Al2In2Eu (space group Imm2) by DFT (PBE) -> volume 24.9 Å³ per atom
α-platinum dioxide (space group P-3m1), biaxial ε∥ = +3.6%, (0001) plane by PBE+D3(BJ) -> volume 12.2 Å³ per atom
PtSSe (space group P-3m1), P-3m1-type order, 25% pairs of dissimilar atoms by PBE+D3(BJ) -> volume 18.5 Å³ per atom
SnPb2Se3 (space group Pmmm), at a pressure of 1.5 GPa by DFT (PBE) -> volume 26.0 Å³ per atom
Zn3BeTe4 (space group P3m1) by DFT-LDA -> volume 25.3 Å³ per atom
OsNa4N2S (space group P4/mmm) by r2SCAN meta-GGA -> volume 16.2 Å³ per atom
Al2GaBP4 (space group Pm) by MACE-MPA-0 (machine-learned potential) -> volume 18.5 Å³ per atom
cubic perovskite cesium lead fluoride by DFT (PBE) -> volume 23.6 Å³ per atom [expt.: volume 22.12 Å³/atom (diffraction)]